DFT results

We ran LDA on BAl3P3As (Pm) and found that its directional harmonic mean hole mass ⟨1/mh*⟩⁻¹ is 0.363 m_e, its Voigt–Reuss–Hill shear modulus is 55.73 GPa, its E_VRH is 139.7 GPa, its polycrystalline Poisson's ratio ν (Hill average) is 0.253 and its calculated Vickers hardness (empirical relation) is 8.415 GPa.

We ran mTASK on AlAsGeSe (P3m1) and found that its directional harmonic mean hole mass ⟨1/mh*⟩⁻¹ is 0.545 m_e.

When HfRuCoP2 (I-4m2) is calculated with MS1, the volume is 13.3 Å³/atom.

When ZnCd3Al4As4O4 (P1) is calculated with r2SCAN, the E_f is -1.11 eV per atom.

We ran r2SCAN on Pd5Mn (Cmmm) and found that its net spin moment is 0.95 μB per atom.

We ran r2SCAN on CdZn4Se4Te (R3m) (remark: doubtful: the gap is so narrow that the bands may be inverted) and found that its directional harmonic mean hole mass ⟨1/mh*⟩⁻¹ is 0.274 m_e.

We ran LDA on Ti2ZrS4Se2 (P3m1) and found that its volume is 19.3 Å³/atom.

When CsKNaH2F (I4mm) is calculated with PBEsol, the direction-averaged optical dielectric constant is 2.631, the long-wavelength refractive index n∞ averaged over polarisation directions is 1.622 and the signed birefringence (nε − nω) is -0.013.

We ran HLE16 on CdGaAsS (R3m) and found that its directional harmonic mean hole mass ⟨1/mh*⟩⁻¹ is 0.194 m_e.

We ran r2SCAN on Na2BiInSe4 (P2/m) and found that its E_f is -0.92 eV per atom.

When BaO (P6_3/mmc) (wurtzite-type initial configuration) is calculated with PET-MAD-S 1.6 (machine-learned potential), the E − E_rocksalt is 30.01 meV atom⁻¹.

We ran HSE06 on SrAl2Si2O8 (P-3) (lattice parameters set to BaAl2Si2O8 values) and found that its frequency of the lowest Γ-point optical mode (negative values denote imaginary frequencies) is 69.90 1/cm.

We ran AM05 on ordered Ba0.2Sr0.8Te (C2/m) (remark: doubtful) and found that its CBM effective mass is 0.35 m_e.

We ran r2SCAN on Ge2N2O (Cmc2_1) (+1% uniaxial strain parallel to [010]) and found that its energy difference ΔE with respect to the unstrained lattice is 0.642 meV atom⁻¹ and its applied uniaxial stress (σ > 0 for tension) is 1.501 GPa.

When AuScO2 (R-3m) is calculated with r2SCAN, the θD from the mean sound velocity is 324.4 K.

We ran MS2 on Cd4ZnHgSe6 (P1) (remark: doubtful: it includes the strain energy of another functional's geometry) and found that its mixing energy relative to Cd2HgSe3 and Cd2ZnSe3 in the Cc structure is 3.215 meV atom⁻¹.

We ran PBEsol on ordered SrS0.25Se0.75 (R-3m) and found that its crystallographic density Dx is 4.446 g/cm3, its ⟨dNN⟩ is 3.061 Å, its length of lattice vector a is 4.340 Å, its cell length c is 42.56 Å and its average nearest-neighbor distance at the 6-coordinate Sr site is 3.070 Å.

When Ta3TiCN3 (P4mm) is calculated with PBEsol, the N(E) within ~0.2 eV of EF is 0.394 states/eV per atom, the Voigt–Reuss–Hill shear modulus is 181.2 GPa, the E_VRH is 460.8 GPa, the C11 is 585.3 GPa, the C12 is 309.5 GPa and the C13 is 127.7 GPa.

When NbTiSi (I4/mmm) is calculated with HSE06 (remark: without LO-TO splitting), the highest-frequency Γ mode without LO–TO splitting is 419 1/cm.

We ran TM on HgInPS (R3m) and found that its volume is 25.6 Å³/atom.

When KLaS2 (R-3m) (-3% uniaxial strain parallel to [1-100]) is calculated with PBEsol, the volume is 27.8 Å³/atom. When unstrained KLaS2 (R-3m) is measured, the volume is 28.79 Å³/atom (300 K, diffraction).

When BiF3 (Cmcm) is calculated with r²SCAN+D3(BJ), the volume is 13.4 Å³/atom. Experiment gives BiF3 (Fm-3m) a volume of 12.09 Å³/atom (295 K, diffraction).

We ran PET-OMat-S (machine-learned potential) on CuHg2GaTe2S2 (P1) and found that its transverse elastic wave velocity in the polycrystal is 1.730 km/s and its θD from the mean sound velocity is 191.9 K.

When ErAuCu4 (F-43m) is calculated with PBEsol, the net spin moment is 0.41 μB per atom.